According to HSE06 + SOC, hole carriers in tritin tetroxide in Pbam has a highest power factor over relaxation time (300 K) of 7.9 ×10¹⁰ W/(m K² s), a highest power factor over relaxation time (600 K) of 19 ×10¹⁰ W/(m K² s) and a highest power factor over relaxation time (900 K) of 27 ×10¹⁰ W/(m K² s). At the r2SCAN level, Zn2AlO2N in Cmc21 shows a rms displacement at 298 K (Zn, a) of 0.075 Å, a rms displacement at 298 K (Zn, b) of 0.077 Å, a rms displacement at 298 K (Zn, c) of 0.082 Å, a rms displacement at 298 K (Al, a) of 0.065 Å, a rms displacement at 298 K (Al, b) of 0.063 Å and a rms displacement at 298 K (Al, c) of 0.066 Å. At the r2SCAN+U level, BaY2NiO5 in Immm (T = 300 K) shows a lattice thermal conductivity (a) of 4.0 W/(m K), a lattice thermal conductivity (b) of 3.4 W/(m K) and a lattice thermal conductivity (c) of 2.7 W/(m K). At the r2SCAN and HSE06 level, Y2IrO6 in P42/mnm shows a highest polar longitudinal frequency of 747 cm-1. At the r2SCAN level, BaSnTeO6 in P-31c shows a rms displacement at 298 K (Ba, c) of 0.079 Å, a rms displacement at 298 K (Ba, perpendicular to c) of 0.103 Å, a rms displacement at 298 K (Sn, c) of 0.089 Å, a rms displacement at 298 K (Sn, perpendicular to c) of 0.067 Å, a rms displacement at 298 K (Te, c) of 0.081 Å and a rms displacement at 298 K (Te, perpendicular to c) of 0.065 Å. According to r2SCAN, Rb3AuSi4 in Pmmn has a rms displacement along one axis at 0 K (Rb) of 0.060 Å, a rms displacement along one axis at 0 K (Au) of 0.040 Å and a rms displacement along one axis at 0 K (Si) of 0.060 Å. At the r2SCAN+rVV10 level, mitrofanovite Pt3Te4 in R-3m (at 600 K) shows a frequency below which heat is carried (50%) of 49 cm-1 and a frequency below which heat is carried (90%) of 87 cm-1. According to r2SCAN+rVV10, ordered ZrSe1.5S1.5 in Pm has a rms displacement along one axis at 298 K (Zr) of 0.083 Å, a rms displacement along one axis at 298 K (Se) of 0.091 Å and a rms displacement along one axis at 298 K (S) of 0.106 Å. According to r2SCAN + SOC, hole carriers in BaCa3Si10O6N12 in P1 has a Seebeck coefficient at 900 K (doping 1e+18 per cm³) of 722 μV/K, a Seebeck coefficient at 900 K (doping 1e+19 per cm³) of 524 μV/K, a Seebeck coefficient at 900 K (doping 1e+20 per cm³) of 326 μV/K and a Seebeck coefficient at 900 K (doping 1e+21 per cm³) of 135 μV/K. At the r2SCAN and r2SCAN+rVV10 level, In2SiSeS2 in P-1 shows a static dielectric constant of 45.0. At the HSE06 + SOC level, W3Se2S4 in P3m1 shows a undoped carriers of each sign (600 K) of 2.4e+15 per cm³ and a undoped carriers of each sign (900 K) of 1.3e+17 per cm³. According to r2SCAN, HoRuGa3 in Pm-3m has a phonon energy below which half of the resistivity at 77 K lies of 12 meV. According to r2SCAN, indium tellurate in P321 has a largest longitudinal e of 0.16 C/m², a largest longitudinal d of 1.1 pC/N, a largest shear d of 2.5 pC/N, a size of hydrostatic d of 0.0 pC/N, a largest longitudinal g of 11.0 mV m/N and a largest thickness coupling k2 of 0.1 %. According to r2SCAN + SOC, hole carriers in CaHgSn in P63mc (remark: The undoped crystal's own electrons and holes change the coefficient by 10 μV/K or more up to 10²⁰ per cm³ at 300 K, up to 10²⁰ at 600 K and up to 10²⁰ at 900 K, and the second set's often at heavier doping and lower temperature too. Those values, of which some even have their sign reversed, hang on the overlap, and on giving electrons and holes the same relaxation time. r2SCAN can close a real gap. HSE06 gives these bands no gap) has a Seebeck coefficient at 300 K (doping 1e+18 per cm³) of -43 μV/K, a Seebeck coefficient at 300 K (doping 1e+19 per cm³) of -42 μV/K, a Seebeck coefficient at 300 K (doping 1e+20 per cm³) of -28 μV/K and a Seebeck coefficient at 300 K (doping 1e+21 per cm³) of 16 μV/K. According to r2SCAN+U and HSE06, LiCaUF8 in I-4 has an elastic constant (C11) of 73.5 GPa, an elastic constant (C12) of 31.1 GPa, an elastic constant (C13) of 32.3 GPa, an elastic constant (C33) of 94.4 GPa, an elastic constant (C44) of 17.4 GPa and an elastic constant (C66) of 6.1 GPa. At the r2SCAN + SOC level, Cs2SnI6 in Fm-3m (remark: The undoped crystal's own electrons and holes change the coefficient by 10 μV/K or more up to 10¹⁸ per cm³ at 300 K, up to 10¹⁹ at 600 K and up to 10²⁰ at 900 K, and the second set's often at heavier doping and lower temperature too. Those values, of which some even have their sign reversed, hang on the gap, and on giving electrons and holes the same relaxation time. r2SCAN usually makes a gap too narrow. HSE06 gives these bands a gap of 0.64 eV) shows a undoped conductivity over relaxation time (300 K) of 0.027 ×10¹⁸ per Ω m s, a undoped conductivity over relaxation time (600 K) of 0.55 ×10¹⁸ per Ω m s and a undoped conductivity over relaxation time (900 K) of 1.9 ×10¹⁸ per Ω m s. At the r2SCAN level, Cd4OF6 in P42/nmc shows an isochoric specific heat at 298 K of 0.420 J/(g K). At the r2SCAN+U level, nickel orthovanadate in Cmce (remark: without LO-TO splitting) shows a highest zone-center phonon of 891 cm⁻¹. Measurements on it find a highest zone-centre phonon of 885 cm⁻¹ (orthorhombic Kagome-staircase, powder, 300 K, FTIR transmission). According to r2SCAN, TbCl2F in C2/c has an electronic permittivity of 3.27, an ionic permittivity of 6.49, a refractive index of 1.81, a birefringence of 0.072, a reflectance below the gap of 0.083 and an electronic polarisability of 8.51 Å³ per formula unit. At the r2SCAN + SOC level, Ca4P2Se in Fd-3m shows a undoped Seebeck coefficient with scattering by density of states (900 K) of -858 μV/K. At the r2SCAN level, CuMg4O5 in C2/m shows a mean phonon frequency (Cu) of 204 cm-1, a mean phonon frequency (Mg) of 344 cm-1 and a mean phonon frequency (O) of 433 cm-1. According to r2SCAN, strontium dialuminate in C2/c has a strongest Raman line of 398 cm-1, a strongest Raman line percent of area of 20, a strongest Raman line efficiency of 10 ×10⁻⁹ per cm per sr, a total Raman efficiency of 49 ×10⁻⁹ per cm per sr and a mean electronic permittivity of 2.66. At the r2SCAN level, CdIn4P4S in R3m shows a refractive indices for light polarised (across c) of 2.975 and a refractive indices for light polarised (along c) of 2.931. At the r2SCAN+U level, MnFe(PO4)2 in Pmn21 (T = 600 K) shows a median free path (heat carriers) of 11 nm, a median speed (heat carriers) of 3.5 km/s and a median lifetime (heat carriers) of 3.1 ps.